crystal	symmetry	theory	remark	volume [Å³ per atom]	observed
La4H3F9	Cm	r2SCAN	-	13.5	-
Ga<sub>5</sub>N<sub>2</sub>P<sub>3</sub>	Imm2	r²SCAN+D3(BJ)	-	16.1	-
MgNi<sub>2</sub>Te<sub>3</sub>	P6<sub>3</sub>22	WC	-	20.6	-
La<sub>2</sub>NTe	P4/nmm	MACE-MPA-0 (machine-learned potential)	-	27.0	-
K<sub>2</sub>Sn<sub>3</sub>Te<sub>5</sub>	C2/m	PBEsol	-	35.8	-
MgSnBr<sub>6</sub>	R-3	PBEsol	doubtful: it relaxed to a cell whose proportions differ from the given one's by over 8%	28.0	-
Ni2CuAgIn2	Amm2	PBEsol	-	17.0	-
Ba<sub>2</sub>CdBi<sub>2</sub>	Cmc2<sub>1</sub>	MACE-MPA-0 (machine-learned potential)	-	41.0	-
CaSn2S5	P-1	PBEsol	-	24.0	-
Fe4Pt2Ni	I4mm	EAM (force field)	doubtful: it relaxed to a cell whose proportions differ from the given one's by over 8%	12.0	-
Ca4MgCo3S8	Fmm2	PBEsol	-	18.2	-
HfTiZnN	Cmcm	PBEsol	-	13.4	-
Rh<sub>2</sub>B	Pnma	MACE-MPA-0 (machine-learned potential)	doubtful: it relaxed to a cell whose proportions differ from the given one's by over 8%	11.5	-
CoPt<sub>3</sub>Se<sub>6</sub>	R-3	vdW-DF-C09	-	19.7	-
gamma-PdCl<sub>2</sub>	-	r²SCAN+rVV10	-	21.7	PdCl2 (Pnnm): volume 23.33 Å³/atom (diffraction)
LuScFe<sub>4</sub>C<sub>4</sub>	F222	SOGGA11	-	11.0	-
Nb<sub>6</sub>AgHg<sub>3</sub>	Amm2	PET-MAD-S 1.6 (machine-learned potential)	-	18.8	-
Nb<sub>5</sub>Au	Cmmm	PBEsol	-	17.3	-
NaAgN<sub>2</sub>O<sub>4</sub>	Fdd2	PET-OMAD-S+D3(BJ) (machine-learned potential)	doubtful: it relaxed to a cell whose proportions differ from the given one's by over 8%	13.0	volume 14.39 Å³/atom (diffraction)
Ir4Co5	I4/mmm	PET-OMat-S (machine-learned potential)	-	12.5	-
Cu<sub>2</sub>CdGeSeTe<sub>3</sub>	Cm	MACE-MPA-0 (machine-learned potential)	-	28.3	-
Ir<sub>5</sub>InAl<sub>4</sub>	P4/mmm	r2SCAN	-	14.1	-
HfZr3Ir4Ni4	Cm	PBEsol	-	15.5	-
CsTaP2O8	C2/m	r²SCAN+rVV10	-	16.3	-
Ti<sub>3</sub>CoIr<sub>2</sub>Rh<sub>3</sub>Al<sub>3</sub>	Imm2	HSE06	-	13.7	-
HoSI	Pmmn	HSE06+D3(BJ)	-	31.9	-
Pt<sub>2</sub>Ag<sub>7</sub>	P-62m	r2SCAN	-	17.0	-
Rb<sub>4</sub>Al<sub>2</sub>InGa<sub>3</sub>	Cm	PET-OMat-S (machine-learned potential)	-	32.8	-
HfIrGe	P6<sub>3</sub>mc	r2SCAN	-	17.2	-
ZnIn8	I4/mmm	PET-OMAD-S (machine-learned potential)	-	24.4	-
Mg<sub>5</sub>Rh<sub>6</sub>Sn	Cmmm	r²SCAN+D3(BJ)	-	14.7	-
hexagonal LiO	P6<sub>3</sub>/mmc	SevenNet-l3i5 (machine-learned potential)	-	8.4	volume 8.37 Å³/atom (diffraction)